Computed values

Calculations on In2AlF6 in C2/m, #12 with SevenNet-0 (machine-learned potential) (remark: without LO-TO splitting) yield a highest Γ-point phonon frequency of 512 cm⁻¹.
Calculations on C3H6N8 in P-1, #2 (at 1 GPa) with PET-OMAD-S+D3(BJ) (machine-learned potential) yield a mean atomic volume of 7.8 Å³ per atom. Experimentally, C3H6N8 (P-1) at ambient pressure has a volume of 8.57 Å³/atom (150 K, diffraction).
Calculations on delafossite CuFeO2 in R-3m, #166 with r2SCAN meta-GGA yield a formation energy from the elements of -1.23 eV atom⁻¹. In the lab, it shows a formation enthalpy of -127.3 kcal/mol (single crystal, 298 K).
With DFT (PBEsol), we obtain for Zr3Pd3Al2Ga in Amm2, #38 (Amm2 order with 33% unlike pairs) a mean atomic volume of 17.3 Å³ per atom.
With HSE06 hybrid DFT, we obtain for Pb2AlNbO6 in Fm-3m, #225 (on the lattice of Ba2AlNbO6) a bulk modulus B_0 of 154 GPa.
Calculations on Ruddlesden-Popper Sr2TiO4 in I4/mmm, #139 (+3% uniaxial strain along [110]) with DFT (PBEsol) yield a calculated smallest valence-to-conduction band gap at the same k-point of 2.079 eV.
With DFT (PBEsol), we obtain for Ta5Au7 in C2/m, #12 (on the lattice of V5Au7) a density of electronic states g(E) within roughly 0.4 eV on either side of the Fermi level of 0.671 states/eV per atom.
With HSE06 hybrid DFT, we obtain for In4GaB2As7 in Imm2, #44 a calculated smallest valence-to-conduction band gap at the same k-point of 0.510 eV.
Calculations on MgInSnBi in P4mm, #99 with DFT (PBEsol) (remark: without LO-TO splitting) yield a highest Γ-point phonon frequency of 190 cm⁻¹.
With DFT (PBEsol), we obtain for CuTi in Pm-3m, #221 (on the lattice of CuHf) a calculated E_gap of 0.00 eV.
With HSE06 hybrid DFT, we obtain for InMgTiCl6 in P312, #149 a largest on-site spin moment of 0.893 Bohr magnetons.
Calculations on Na2MoF6 in P-31m, #162 (+1.5% biaxial strain in the (10-10) plane) with DFT (PBEsol) yield a mean atomic volume of 13.8 Å³ per atom.
Calculations on Co2Ni3Cu2Al7 in Amm2, #38 (-1% biaxial strain in the (010) plane) with r2SCAN meta-GGA yield a maximum first-shell Al–neighbour separation r_max of 2.947 Å and a perpendicular strain ε_⊥ along the (010) normal of 0.556 %.
Calculations on Y4BiSb3 in Cmmm with HSE06 hybrid DFT yield a density of electronic states g(E) within roughly 0.2 eV on either side of the Fermi level of 0.089 states/eV per atom.
With HSE06 hybrid DFT, we obtain for Hf3SiO8 in I-42m, #121 (remark: doubtful: the cell is unstable against strain in DFT) a stiffness matrix element C11 of 351.8 GPa, a stiffness matrix element C12 of 278.0 GPa, a stiffness matrix element C13 of 134.7 GPa, a stiffness matrix element C33 of 367.5 GPa and a stiffness matrix element C44 of -11.19 GPa.
With PET-MAD-S 1.6 (machine-learned potential), we obtain for MgHg3Se2Te2 in Cmm2, #35 a frequency of the lowest Γ-point optical mode (negative values denote imaginary frequencies) of 11.89 cm⁻¹.